First-principles data

1. CrTa4C5 (R-3m, No. 166), biaxially strained by -1% in the (10-10) plane: PET-OMat-S (machine-learned potential) energy relative to the unstrained structure 3.564 meV atom⁻¹, mean in-plane stress σ∥ (positive = tensile) -5.428 GPa
2. TaSc3O7 (C222_1, No. 20), (001) in-plane biaxial strain of +2%, no out-of-plane cell relaxation: MACE-MPA-0 (machine-learned potential) energy relative to the unstrained structure 9.156 meV atom⁻¹, mean in-plane stress σ∥ (positive = tensile) 5.784 GPa
3. VNaSeS (P-6m2, No. 187): LDA bulk modulus 80 GPa
4. Sr2N (R-3m), on the lattice of Ca2N: rSCAN DOS near EF (about ±0.2 eV) 0.328 states/eV per atom, mean magnitude of the group velocity on the Fermi surface 4.496 10⁵ m/s
5. Ta2ScYO8 (Cm, No. 8): HSE06 calculated Eg (direct) 5.478 eV
6. Ti3Co3Ge2Si (P-6): PBE atomic volume 13.5 A^3/atom
7. CsNaNiF6 (F-43m): PBEsol minimum optical phonon frequency ω_min at the Γ point (imaginary modes negative) -82.03 1/cm
8. AlScSe3 (P6_3/mmc, No. 194): SevenNet-l3i5 (machine-learned potential) enthalpy of formation -1.11 eV/atom
9. Sn2CuAu (Pnnm, No. 58), [010] axis strained uniaxially by +1%: PBE atomic volume 21.7 A^3/atom
10. Ba4Se3S5 (P1): LDA enthalpy of formation -1.53 eV/atom
11. HfWSe2Te2 (P-6m2, No. 187): vdW-DF-C09 enthalpy of formation -0.50 eV/atom
12. NbMnLiO4 (P4_322, No. 95): PBE+U maximum local spin moment 4.560 μ_B
13. Zn4CdO5 (I-4m2, No. 119): HSEsol calculated bandgap 1.76 eV
14. Sn6Cd2SSe5Te2 (Pm, No. 6), in the unit cell of Sn6Ge2SSe5Te2: r2SCAN calculated bandgap 0.63 eV
15. Ba2PbSnO6 (P4/mmm), +1.5% uniaxial strain along [100]: PBEsol unit cell dimension c 4.202 Å, theoretical density 7.671 g/cm3, mean nearest-neighbor separation 2.256 Å, shortest O–X distance (X in the first shell) 2.065 Å, first-shell O bond distance (max.) 2.171 Å, ⟨ε⊥⟩ -0.350 %
16. cubic perovskite CaSnO3 (Pm-3m): PET-OMAD-S (machine-learned potential) atomic volume 13.0 A^3/atom; vs experiment: volume 10.97 Å³/atom (diffraction)
17. OsMoSe2Te2 (P2/m, No. 10): MACE-MPA-0 (machine-learned potential) isotropic shear modulus μ (Hill approximation) 41.19 GPa, aggregate Young's modulus Y (VRH) 107.5 GPa
18. Zr2NCl (P-6m2): r2SCAN (remark: doubtful: it includes the strain energy of another functional's geometry) enthalpy of formation -1.27 eV/atom
19. Ba10InAl10Bi (Pmm2), +0.8% biaxial strain in the (001) plane: r2SCAN+SOC DOS near EF (about ±0.4 eV) 0.454 states/eV per atom
20. Ba2AlTaO6 (Fm-3m): GW (G0W0 from PBE) calculated Eg (direct) 5.138 eV
21. GaIn2AlO6 (R3, No. 146): PBE0 calculated Eg (direct) 4.319 eV
22. Pt3PdSiGe3 (Pm, No. 6), biaxially strained by -1.5% in the (001) plane: PET-OMAD-S (machine-learned potential) energy relative to the unstrained structure 4.955 meV atom⁻¹, mean in-plane stress σ∥ (positive = tensile) -3.423 GPa
23. InPb2AsO6 (P4/mmm, No. 123): PBE DOS near EF (about ±0.2 eV) 0.043 states/eV per atom
24. Cd4SSe3 (Pm, No. 6): PBE0@PBE calculated bandgap 2.24 eV
25. MgSnN2 (magnesium tin nitride) (P3m1, No. 156): HSEsol calculated Eg (direct) 0.539 eV; vs experiment: MgSnN2 (alloy, Fm-3m): band gap 2.3 eV
26. Nb2ZrO6 (Immm), -1.5% biaxial strain in the (001) plane: SevenNet-l3i5 (machine-learned potential) atomic volume 10.8 A^3/atom
27. Cd6Se5Te (Cm), +2.25% biaxial strain in the (010) plane: PBE0@PBE calculated bandgap 1.53 eV
28. Nb2RbO5 (Cmmm, No. 65): r2SCAN first-shell Nb bond distance (max.) 2.141 Å
29. MnO2 (manganese(IV) oxide) (P4_2nm, No. 102), biaxially strained by +1.5% in the (001) plane: PBE atomic volume 9.6 A^3/atom; vs experiment: unstrained MnO2 (P42/mnm): volume 9.25 Å³/atom (diffraction)
30. ScLuAl2O6 (P-3m1): PBE bulk modulus 187 GPa
31. NiPd2CoGe4 (Pm, No. 6), biaxially strained by -1.5% in the (001) plane: PBE first-shell Pd bond distance (max.) 2.953 Å, relative change in the (001) interplanar spacing 1.630 %
32. MgCd4Se5 (I-4m2, No. 119): PBEsol+D3(BJ) C13 50.23 GPa, C33 64.30 GPa, C44 20.60 GPa, polycrystalline Poisson's ratio ν (Hill average) 0.384, polycrystalline longitudinal sound velocity 3.761 km s⁻¹, shear sound speed (polycrystalline) 1.632 km s⁻¹